Computed values

MgCa2P2 in Cmc21, No. 36 by r2SCAN meta-GGA -> pressure derivative of the highest mode frequency 8.7 cm-1/GPa, mode Grüneisen parameter γ(ω_max) 1.24, minimum mode Grüneisen parameter for frequencies at or above 50 cm-1 0.7, bulk modulus (K) 52 GPa
CrInSr3O6 in R-3c, No. 167 by r2SCAN+U -> pressure derivative of the highest mode frequency 4.6 cm-1/GPa, mode Grüneisen parameter γ(ω_max) 0.92, minimum mode Grüneisen parameter for frequencies at or above 50 cm-1 0.7, bulk modulus (K) 119 GPa
hexagonal NiSe by r2SCAN meta-GGA -> pressure derivative of the highest mode frequency 4.0 cm-1/GPa, mode Grüneisen parameter γ(ω_max) 1.81, minimum mode Grüneisen parameter for frequencies at or above 50 cm-1 1.37, bulk modulus (K) 95 GPa
ZnCdMg14O16 in P4/mmm, No. 123 by r2SCAN meta-GGA -> pressure derivative of the highest mode frequency 6.6 cm-1/GPa, mode Grüneisen parameter γ(ω_max) 1.68, minimum mode Grüneisen parameter for frequencies at or above 50 cm-1 0.2, bulk modulus (K) 166 GPa
dhcp La in P63/mmc by r2SCAN meta-GGA -> pressure derivative of the highest mode frequency 2.8 cm-1/GPa, mode Grüneisen parameter γ(ω_max) 0.90, minimum mode Grüneisen parameter for frequencies at or above 50 cm-1 0.8, bulk modulus (K) 23 GPa [measured: bulk modulus = 27.9 GPa (4-layer polytype, CRC handbook value)]
RuLaSi2 in P21/m, No. 11 by r2SCAN meta-GGA -> pressure derivative of the highest mode frequency 6.4 cm-1/GPa, mode Grüneisen parameter γ(ω_max) 1.98, minimum mode Grüneisen parameter for frequencies at or above 50 cm-1 0.9, bulk modulus (K) 124 GPa
MnBi4S7 in C2/m, No. 12 by r2SCAN meta-GGA -> pressure derivative of the highest mode frequency -1.1 cm-1/GPa, mode Grüneisen parameter γ(ω_max) -0.14, minimum mode Grüneisen parameter for frequencies at or above 50 cm-1 -0.85, bulk modulus (K) 37 GPa
ordered Hf0.5Ti0.5N in I41/amd, No. 141 by r2SCAN meta-GGA -> pressure derivative of the highest mode frequency 3.7 cm-1/GPa, mode Grüneisen parameter γ(ω_max) 1.83, minimum mode Grüneisen parameter for frequencies at or above 50 cm-1 1.1, bulk modulus (K) 278 GPa
CoFe12Ge3 in Pm-3m, No. 221 by r2SCAN meta-GGA -> pressure derivative of the highest mode frequency 3.6 cm-1/GPa, mode Grüneisen parameter γ(ω_max) 1.95, minimum mode Grüneisen parameter for frequencies at or above 50 cm-1 1.35, bulk modulus (K) 163 GPa
AlGaCu2Se2S2 in C2, No. 5 by r2SCAN meta-GGA -> pressure derivative of the highest mode frequency 7.8 cm-1/GPa, mode Grüneisen parameter γ(ω_max) 1.47, minimum mode Grüneisen parameter for frequencies at or above 50 cm-1 -1.0, bulk modulus (K) 78 GPa
MgSrB2O5 in P21/c, No. 14 by r2SCAN meta-GGA -> pressure derivative of the highest mode frequency 5.9 cm-1/GPa, mode Grüneisen parameter γ(ω_max) 0.32, minimum mode Grüneisen parameter for frequencies at or above 50 cm-1 -0.3, bulk modulus (K) 78 GPa
Mn7YO12 in Im-3, No. 204 by r2SCAN+U (remark: In frozen waves, with the same functional and other k-points, the mode nearest to the one at 84 cm⁻¹ lies at 72, so that frequency is doubtful) -> pressure derivative of the highest mode frequency 4.8 cm-1/GPa, mode Grüneisen parameter γ(ω_max) 1.63, minimum mode Grüneisen parameter for frequencies at or above 50 cm-1 -0.5, bulk modulus (K) 201 GPa
orthorhombic Fe3B by r2SCAN meta-GGA -> pressure derivative of the highest mode frequency 4.1 cm-1/GPa, mode Grüneisen parameter γ(ω_max) 1.37, minimum mode Grüneisen parameter for frequencies at or above 50 cm-1 0.4, bulk modulus (K) 207 GPa
TiS in P-6m2, No. 187 by r2SCAN meta-GGA -> pressure derivative of the highest mode frequency 3.8 cm-1/GPa, mode Grüneisen parameter γ(ω_max) 1.46, minimum mode Grüneisen parameter for frequencies at or above 50 cm-1 1.46, bulk modulus (K) 147 GPa
Cu2MgSiS4 in Pmn21 by r2SCAN meta-GGA -> pressure derivative of the highest mode frequency 6.8 cm-1/GPa, mode Grüneisen parameter γ(ω_max) 1.06, minimum mode Grüneisen parameter for frequencies at or above 50 cm-1 -0.8, bulk modulus (K) 80 GPa
stranskiite (CuZn2As2O8) by r2SCAN meta-GGA -> pressure derivative of the highest mode frequency 3.1 cm-1/GPa, mode Grüneisen parameter γ(ω_max) 0.27, minimum mode Grüneisen parameter for frequencies at or above 50 cm-1 -0.4, bulk modulus (K) 78 GPa